formula & theory & bulk modulus B_0 [GPa] & lab value \\
\hline
zircon-type cerium vanadate & revPBE, Reuss's bound, as under hydrostatic pressure & 78 & bulk modulus = 125 GPa (zircon, powder, 300 K, high-pressure synchrotron XRD) \\
C49 zirconium disilicide & GGA-PBEsol & 136 & - \\